DFT results

1. Ba₂Mg₄GaSn₃ (C222), Al_{Mg} center (site 2 of 3), substitution level 1/12: DFT (r2SCAN) lattice parameter a 6.805 Å, b 6.868 Å, c-axis length 12.08 Å, mean distance between the dopant and its 4 nearest neighbours 2.849 Å, change in cell volume per atom -0.990 %
2. Sn₇C (P4̄m2): DFT (r2SCAN) lattice parameter a 4.348 Å, c-axis length 12.65 Å, crystallographic density D_x 5.855 g/cc, mean nearest-neighbor separation 2.644 Å, mean interatomic distance between carbon and its 4 nearest neighbouring atoms 2.414 Å
3. Ag₂HgSiSe₃Te (Cm): DFT (r2SCAN) lattice parameter a 8.532 Å, b 8.377 Å, c-axis length 7.359 Å
4. CaTiSb₂ (R3̄m), Zr_{Ti} center, substitution level 1/7: DFT (r2SCAN) lattice parameter a 4.118 Å, c-axis length 21.77 Å, mean distance between the dopant and its 6 nearest neighbours 2.927 Å, change in cell volume per atom 1.097 %
5. Pd₅Al₃ (Pbam): DFT (r2SCAN) lattice parameter a 5.377 Å, b 10.51 Å, c-axis length 4.046 Å; vs experimental value: a = 5.35, b = 10.41, c = 4.03 Å (diffraction, on the paper's own axes)
6. NaSr3RuO6 (R-3c), Fe substituting for Ru, 1 in 4: DFT (r2SCAN) (remark: not the ground state) lattice parameter a 9.592 Å, c-axis length 11.48 Å, mean distance between the dopant and its 6 nearest neighbours 1.892 Å, change in cell volume per atom -1.064 %
7. Y₂AuZn₅ (P2₁/m), Al_{Zn} center (6-fold site), substitution level 1/20: DFT-PBEsol lattice parameter a 4.155 Å, b 8.894 Å, c-axis length 8.232 Å, mean distance between the dopant and its 6 nearest neighbours 2.618 Å, change in cell volume per atom 0.369 %
8. YSc₂In₃N₆ (Pmm2), Cd_{In} center (site 1 of 3), substitution level 1/6: DFT (r2SCAN) lattice parameter a 3.302 Å, b 4.684 Å, c-axis length 9.791 Å, mean distance between the dopant and its 6 nearest neighbours 2.374 Å, change in cell volume per atom 0.331 %
9. La₂CoPt₃Ge₄ (C222), Pd_{Pt} center (4-fold site), substitution level 1/9: DFT-PBEsol lattice parameter a 6.067 Å, b 6.088 Å, c-axis length 10.04 Å, mean distance between the dopant and its 4 nearest neighbours 2.474 Å, change in cell volume per atom -0.016 %
10. Ta₅WC₆ (C2/m), Si_{C} center (next to 4 Ta and 2 W), substitution level 1/18: DFT (r2SCAN) lattice parameter a 10.53 Å, b 3.180 Å, c-axis length 9.006 Å, mean distance between the dopant and its 6 nearest neighbours 2.442 Å, change in cell volume per atom 3.243 %
11. Y₃AlN (Pm3̄m), Si_{Al} center, substitution level 1/8: DFT (r2SCAN) lattice parameter a 4.758 Å, mean distance between the dopant and its 12 nearest neighbours 3.348 Å, change in cell volume per atom -0.676 %
12. MgCN₂ (R3̄m), Sn_{Mg} center, substitution level 1/8: hybrid DFT (HSE06) lattice parameter a 3.357 Å, c-axis length 14.21 Å, mean distance between the dopant and its 6 nearest neighbours 2.443 Å, change in cell volume per atom 5.882 %
13. Ac₂FeN₃ (Immm): DFT (r2SCAN) lattice parameter a 3.858 Å, b 3.910 Å, c-axis length 13.07 Å
14. Zr₂PdNiGe₄ (Pm), Sb_{Ge} center (next to 3 Ge, 2 Ni, 2 Pd and 2 Zr), substitution level 1/16: DFT (r2SCAN) lattice parameter a 5.541 Å, b 4.000 Å, c-axis length 6.307 Å, mean distance between the dopant and its 9 nearest neighbours 2.885 Å, change in cell volume per atom 2.598 %
15. Ba₄Pd₃ (I4̄3d), Au_{Pd} center, substitution level 1/12: DFT (r2SCAN) lattice parameter a 9.831 Å, mean distance between the dopant and its 4 nearest neighbours 3.259 Å, change in cell volume per atom 0.740 %
16. LiPbBr₃ (P2₁/m), Cu_{Pb} center, substitution level 1/6: hybrid DFT (HSE06) lattice parameter a 7.430 Å, b 4.350 Å, c-axis length 10.25 Å, mean distance between the dopant and its 6 nearest neighbours 2.743 Å, change in cell volume per atom -2.274 %
17. chalcopyrite AgInS₂ (I4̄2d), Rh_{In} center, substitution level 1/8: DFT (r2SCAN) lattice parameter a 5.902 Å, c-axis length 11.05 Å, mean distance between the dopant and its 4 nearest neighbours 2.291 Å, change in cell volume per atom -2.299 %
18. LaNiO₆At (P312): DFT (r2SCAN) lattice parameter a 5.298 Å, c-axis length 5.190 Å
19. NbRh (Pmma): DFT (r2SCAN) lattice parameter a 13.69 Å, b 2.843 Å, c-axis length 4.822 Å, crystallographic density D_x 10.39 g/cc, mean nearest-neighbor separation 2.756 Å, min. internuclear distance 2.752 Å
20. YCoGa (P6̄2m): DFT (r2SCAN) lattice parameter a 6.903 Å, c-axis length 3.780 Å, crystallographic density D_x 6.948 g/cc, mean nearest-neighbor separation 2.653 Å, min. internuclear distance 2.527 Å
21. Y₂NiGe (P2₁/m): DFT (r2SCAN) lattice parameter a 5.803 Å, b 4.127 Å, c-axis length 7.733 Å, crystallographic density D_x 5.904 g/cc, mean nearest-neighbor separation 2.725 Å, interaxial angle β in the conventional cell 110.1 degrees
22. Ba3Ga2Si2 (C2/m), Ge substituting for Si, 1 in 10: DFT (r2SCAN) lattice parameter a 6.637 Å, b 19.78 Å, c-axis length 4.272 Å, mean distance between the dopant and its 2 nearest neighbours 2.584 Å, change in cell volume per atom 0.194 %
23. L10 NiPt, As_{Ni} center, x_As = 25%: DFT-PBEsol lattice parameter a 2.720 Å, c-axis length 3.622 Å, mean distance between the dopant and its 12 nearest neighbours 2.668 Å, change in cell volume per atom 4.331 %
24. Li₂Co₃NbO₈ (P6₃mc): DFT-PBEsol lattice parameter a 5.693 Å, c-axis length 9.225 Å
25. Rh₂PtIn (P4/mmm), Cd_{In} center, substitution level 1/8: DFT (r2SCAN) lattice parameter a 4.026 Å, c-axis length 3.807 Å, mean distance between the dopant and its 12 nearest neighbours 2.802 Å, change in cell volume per atom -0.100 %
26. AgCrP₂S₆ (P2/c), Cd_{Ag} center, substitution level 1/4: r2SCAN+rVV10 (remark: not the ground state) lattice parameter a 6.759 Å, b 10.57 Å, c-axis length 5.916 Å, mean distance between the dopant and its 6 nearest neighbours 2.739 Å, change in cell volume per atom -0.485 %
27. YFeAl4 (Pmma): DFT (r2SCAN) lattice parameter a 7.594 Å, b 3.996 Å, c-axis length 6.703 Å, crystallographic density D_x 4.126 g/cc, mean nearest-neighbor separation 2.505 Å, min. internuclear distance 2.292 Å
28. FeCo₂Ni₄ (R3m): DFT (r2SCAN) lattice parameter a 2.469 Å, c-axis length 42.77 Å
29. La3NiSn (P63/mmc), Pb substituting for Sn, 1 in 6: DFT (r2SCAN) (remark: doubtful: the cells may differ in a second way, such as a distortion that only some of them made, so their differences needn't come from the stated change) lattice parameter a 7.532 Å, c-axis length 5.887 Å, mean distance between the dopant and its 12 nearest neighbours 3.715 Å, change in cell volume per atom 1.052 %
30. Nb₂Se, (100) slab, slab thickness of about 14 Å: DFT-PBEsol lattice parameter a 3.395 Å, b 9.259 Å, mean nearest-neighbor separation 2.651 Å, distance between the outermost atomic planes 11.82 Å
31. KSb (P21/c), Rb substituting for K (next to 2 K and 7 Sb), 1 in 16: DFT-PBEsol lattice parameter a 7.163 Å, b 6.969 Å, c-axis length 13.36 Å, mean distance between the dopant and its 9 nearest neighbours 3.783 Å, change in cell volume per atom 0.784 %
32. L12 TiPt3 (Pm-3m), Lu substituting for Ti, 1 in 8: DFT (r2SCAN) lattice parameter a 3.937 Å, mean distance between the dopant and its 12 nearest neighbours 2.846 Å, change in cell volume per atom 1.254 %